DFT results

Compound & Symmetry & System & Functional & Remark & Result & experiment \\
\hline
SrF$_{2}$ & Pnma & +2.4% shear strain between [001] and [010] & revPBE+D3(BJ) & - & calculated band gap E$_{g}$ 7.2 eV & - \\
kieserite-type H$_{2}$FeSO$_{5}$ & - & +1.5% shear strain between [100] and [010] & DFT-r2SCAN & not the ground state & magnetization M 0.4 μB per atom & - \\
CoIr$_{3}$Ni$_{2}$Si$_{3}$ & P3m1 & - & MACE-MPA-0 (machine-learned potential) & - & average volume per atom 14 A^3/atom & - \\
Li2FeCoO4 & R-3m & - & DFT-PBEsol & doubtful: the cells may be in different spin or electronic states, so their differences needn't come from the stated change & ρ 5.054 g/cm³; mean nearest-neighbour (NN) spacing 1.955 Å & - \\
2H-WSe$_{2}$ & - & +2% biaxial strain in the (0001) plane & PBE+D3(BJ) & - & low-frequency dielectric constant 13 & unstrained WSe2 (P63/mmc): static permittivity 16 (in the basal plane) \\
LiNbO3-type LiTaO$_{3}$ & - & +1.5% uniaxial strain along [11-20] & DFT-PBE & - & unit-cell parameter a 5.204 Å; unit-cell edge length c 13.87 Å; ρ 7.165 g/cm³; mean nearest-neighbour (NN) spacing 1.954 Å; distance from tantalum to the closest atom in its first coordination shell 1.919 Å; longest center-to-vertex distance in the Ta coordination polyhedron 2.105 Å & unstrained LiTaO3 (R3c): density 7.456 g/cm³ (single crystal, congruent composition); unstrained LiTaO3 (rhombohedral, R3c): a = 5.159, c = 13.76 Å \\
Ge$_{3}$SeTe$_{2}$ & C2/m & at 3 GPa & DFT-PBEsol & - & average volume per atom 23 A^3/atom & - \\
Ag$_{3}$Cu$_{3}$Sn$_{2}$ & Pm & +0.75% biaxial strain in the (001) plane & DFT-PBEsol & - & electronic density of states near the Fermi level (within about 0.2 eV) 0.243 states/eV per atom; elastic strain energy 0.540 meV per atom; average of the two in-plane principal stresses (tension taken as positive) 0.577 GPa & - \\
rock-salt TiN & - & on the lattice of GaN & DFT-r2SCAN & - & electronic density of states near the Fermi level (within about 0.2 eV) 0.401 states/eV per atom; mean Fermi velocity ⟨v$_{F}$⟩ 7.384 10⁵ m/s; Hill-averaged shear modulus G$_{H}$ 204.9 GPa; VRH-averaged elastic modulus E 503.6 GPa; elastic tensor component C$_{11}$ 643.3 GPa; elastic tensor component C$_{12}$ 142.3 GPa & unstrained TiN (Fm-3m): Young's modulus 343 GPa; unstrained TiN (cubic, Fm-3m): shear modulus 192 GPa, C11 625 GPa, C12 171 GPa \\
LiInBr$_{2}$I$_{2}$ & P2/m & - & MACE-MPA-0+D3(BJ) (machine-learned potential) & - & B$_{0}$ 18 GPa & - \\
Li$_{3}$VO$_{4}$ & Pmn2$_{1}$ & +0.8% uniaxial strain along [010] & r2SCANh & - & calculated direct band gap 5.251 eV & unstrained Li3VO4 (Pmn21): optical gap 3.87 eV (single crystal, UV-visible transmission edge) \\
Bi$_{2}$O$_{2}$Se & I4/mmm & - & MACE-MPA-0 (machine-learned potential) & - & E$_{f}$ -1.1 eV per atom & formation enthalpy -438 kJ/mol (give or take 0.035, at 298 K, from decomposition pressures) \\
RuCoAl & Cmcm & +2% biaxial strain in the (001) plane & DFT-PBEsol & - & electronic density of states near the Fermi level (within about 0.2 eV) 0.930 states/eV per atom; spin polarization near the Fermi level -21.05 %; highest spin magnetic moment among all atomic sites 1.577 μB; average of the two in-plane principal stresses (tension taken as positive) 7.297 GPa & - \\
NiWNb$_{2}$Mo$_{4}$ & P4/mmm & +0.5% biaxial strain in the (001) plane & DFT-PBE & - & average volume per atom 16 A^3/atom & - \\
ScInSi$_{2}$O$_{7}$ & C2 & - & DFT (LDA) & - & directionally averaged hole effective mass (harmonic mean) 2.349 m_e & - \\
Ba$_{3}$Zr$_{2}$O$_{7}$ & I4/mmm & - & DFT-r2SCAN & - & E$_{f}$ -3.5 eV per atom & - \\
PdNiAuZn & F-43m & - & DFT-r2SCAN & doubtful & electronic density of states near the Fermi level (within about 0.2 eV) 0.522 states/eV per atom & - \\
HgSCl & P2$_{1}$/m & - & PBE+D3(BJ) & doubtful & E$_{f}$ -0.3 eV per atom & - \\
rock-salt TaC & Fm-3m & +1.5% uniaxial strain along [111], other dimensions held & DFT-PBEsol & - & DOS at E$_{F}$ 0.325 states/eV per atom; mean Fermi velocity ⟨v$_{F}$⟩ 9.461 10⁵ m/s; elastic strain energy 4.187 meV per atom; axial stress under uniaxial loading (tensile positive) 8.243 GPa & - \\
CsLiAu$_{2}$Cl$_{6}$ & I-4m2 & at 1.5 GPa & DFT-r2SCAN & - & relative volume variation -6.479 % & - \\
La$_{2}$Ag$_{4}$ZnGa & R-3m & - & PET-OMAD-S (machine-learned potential) & - & E$_{f}$ -0.2 eV per atom & - \\
AlBNAs & R3m & - & DFT-PBEsol & - & unit-cell parameter a 3.249 Å; unit-cell edge length c 16.26 Å; ρ 4.248 g/cm³; mean nearest-neighbour (NN) spacing 1.791 Å; distance from boron to the closest atom in its first coordination shell 1.582 Å; longest center-to-vertex distance in the B coordination polyhedron 1.582 Å & - \\
Sn$_{3}$S$_{4}$Se$_{2}$ & - & nanosheet, +1% biaxial strain in its plane & DFT-PBEsol & - & directionally averaged hole effective mass (harmonic mean) 0.467 m_e & - \\
Li$_{2}$Cu$_{2}$TeO$_{6}$ & C2/m & - & DFT-PBEsol & - & calculated direct band gap 0.924 eV & - \\
Sc$_{3}$Zr$_{2}$Co & P6$_{3}$/mmc & - & DFT-PBE & - & magnetization M 0.0 μB per atom & - \\
HfZr$_{3}$O$_{8}$ & P-4m2 & -3% uniaxial strain along [001] & DFT-PBE & - & unit-cell parameter a 3.628 Å; unit-cell edge length c 10.23 Å; ρ 7.157 g/cm³; mean nearest-neighbour (NN) spacing 2.088 Å; distance from oxygen to the closest atom in its first coordination shell 2.085 Å; longest center-to-vertex distance in the O coordination polyhedron 2.091 Å & - \\
Nb$_{2}$Si$_{3}$C$_{3}$Sn$_{2}$ & P3m1 & - & rVV10 & - & E$_{f}$ 0.4 eV per atom & - \\
gamma-Sn$_{3}$N$_{4}$ & - & - & B3LYP & - & calculated direct band gap 2.004 eV & band gap 1.6 eV (γ, spinel, direct, approximate) \\
CuBr & - & nanosheet & DFT-HSE06 & - & valence band maximum below the vacuum level 6.4 eV & - \\
Sr$_{2}$HfZrN$_{4}$ & C2/m & - & DFT-PBEsol & - & calculated direct band gap 0.652 eV & - \\
WSnSe$_{4}$ & Pmn2$_{1}$ & at 1 GPa & DFT-r2SCAN & - & electronic density of states near the Fermi level (within about 0.4 eV) 0.373 states/eV per atom & - \\
GaAl$_{6}$As$_{5}$Sb$_{2}$ & R3m & +1.6% biaxial strain in the (0001) plane & GFN1-xTB (tight binding) & - & elastic strain energy 4.236 meV per atom; average of the two in-plane principal stresses (tension taken as positive) 1.789 GPa & - \\